Compound; Space group; System; Theory; Remark; Result; experiment
trigonal titanium dibromide; #164; -; r2SCANh; -; calculated Eg 2.1 eV; -
hexagonal LaHSe; #187; -; HSE06; -; calculated smallest valence-to-conduction band separation at the same k-point 3.22 eV; -
NaYHg4O4; C2/c; -; r2SCAN; -; "volumetric mass density 9.10 g/cc; cohesive energy 3.24 eV atom⁻¹"; -
tetragonal Rb2PdH2; #139; -; derived from G0W0 from HSE06; -; band gap increase from HSE06 to G0W0 0.75 eV; -
orthorhombic arsenic trifluoride; #62; -; r2SCAN+D4; -; calculated smallest valence-to-conduction band separation at the same k-point 5.94 eV; -
NaAg4Mn2Cl12; P-1; -; r2SCAN+U+rVV10; -; "volumetric mass density 3.73 g/cc; decomposition energy ΔEd (compound minus competing phases) 36 meV/atom"; -
hexagonal Al3BC; #194; -; PBE; -; formation energy -0.1 eV atom⁻¹; -
Gd2BiAuO6; P-1; -; r2SCAN; -; calculated smallest valence-to-conduction band separation at the same k-point 1.04 eV; -
tetragonal magnesium cobalt hydride; #139; no spin; r2SCAN; -; "volumetric mass density 2.96 g/cc; cohesive energy 2.72 eV atom⁻¹; electronic density of states at the Fermi level N(EF) 0.386 per eV per atom"; Mg2CoH5 (P4/nmm): density 2.882 g/cm³
cubic Ni2HfO4; #227; -; r2SCAN+U; -; calculated smallest valence-to-conduction band separation at the same k-point 3.47 eV; -
MgHf2TaN5; Cm; -; HSE06; -; calculated smallest valence-to-conduction band separation at the same k-point 3.52 eV; -
orthorhombic Li2TiS3; #71; -; r2SCAN; -; cell volume per atom 16 Å³/atom; -
hexagonal Sr3CrO5; #186; -; r2SCAN+U; the magnetic order is undecided; net magnetization 0.2 μB/atom; -
rhombohedral Ba3Fe2RuO9; #166; -; r2SCAN; -; "max. atomic moment 3.79 μB; spontaneous magnetization 0.06 T; magnitude of the spin polarization at the Fermi level 21 %; energetic preference for ferromagnetism over the lowest-lying alternative ordering -94 meV per magnetic atom"; -
hexagonal BaCaMn2O6; #190; -; r2SCAN; -; "volumetric mass density 5.37 g/cc; decomposition energy ΔEd (compound minus competing phases) 49 meV/atom; cohesive energy 5.34 eV atom⁻¹"; -
tetragonal BaUTiO6; #129; -; r2SCAN+U; -; formation energy -3.3 eV atom⁻¹; -
orthorhombic cobalt(II,III) oxide; #74; -; r2SCAN; -; calculated smallest valence-to-conduction band separation at the same k-point 0.45 eV; -
orthorhombic Pb2OIF; #67; -; a Pourbaix diagram (r2SCAN, with tabulated energies of ions and oxides); -; "peak dissolved plus gaseous atom fraction on an O- and H-free basis for 5 ≤ pH ≤ 9 and 0.6 ≤ E ≤ 1 V 100 %; product-to-parent volume ratio for oxygen-bearing solids formed at the maximum decomposition driving force over pH 5 to 9 and 0.6 to 1 V 0.0; max. ΔG_pbx (pH 5 to 9, 0.6 to 1 V) 0.12 eV atom⁻¹; log10(max. solubility in mol/kg) within the Pourbaix window of pH 5–9 and 0.6 to 1 V -2.2"; -
rhombohedral CuNbO3; #161; -; r2SCAN; -; cell volume per atom 11 Å³/atom; CuNbO3 (C2/m): volume 13.54 Å³/atom (diffraction)
K2ZnS2; Ibam; -; an optimally tuned hybrid (PBE-based); -; "optimally tuned short-range exact-exchange fraction 35.4 %; quadratic spread of the Wannier function used to tune the functional 5.60 Å²"; -
monoclinic Li2MnCrO4; #12; -; r2SCAN+U; -; net magnetization 0.0 μB/atom; -
trigonal RhSeCl; #156; -; vdW-DF3-opt2; -; formation energy -0.6 eV atom⁻¹; -
M-type lutetium tantalate; #15; -; PBE; -; formation energy -3.2 eV atom⁻¹; -
rhombohedral KNdTe2; #166; -; PBE; -; cell volume per atom 38 Å³/atom; volume 36.97 Å³/atom (diffraction)
tetragonal SrPd2Ge2; #139; -; r2SCAN; -; "volumetric mass density 7.44 g/cc; cohesive energy 4.28 eV atom⁻¹; electronic density of states at the Fermi level N(EF) 0.53 per eV per atom"; -
monoclinic LiTiP2Se6; #5; -; r2SCAN+rVV10; -; formation energy -0.7 eV atom⁻¹; -
tetragonal TiFeAlC; #129; -; r2SCAN; -; cell volume per atom 12 Å³/atom; -
tetragonal SrNi4Sn2; #140; -; r2SCAN; -; net magnetization 0.0 μB/atom; -
cubic Y4Sn3; #220; -; r2SCAN; -; formation energy -0.9 eV atom⁻¹; -
tetragonal MnAl2Te4; #121; -; r2SCANh; -; net magnetization 0.0 μB/atom; -
tetragonal Co2Ni3Al6; #123; -; r2SCAN; -; "volumetric mass density 5.48 g/cc; decomposition energy ΔEd (compound minus competing phases) 19 meV/atom; cohesive energy 4.68 eV atom⁻¹; electronic density of states at the Fermi level N(EF) 0.28 per eV per atom"; -
triclinic V2O3F4; #2; -; r2SCAN+U; -; cell volume per atom 13 Å³/atom; -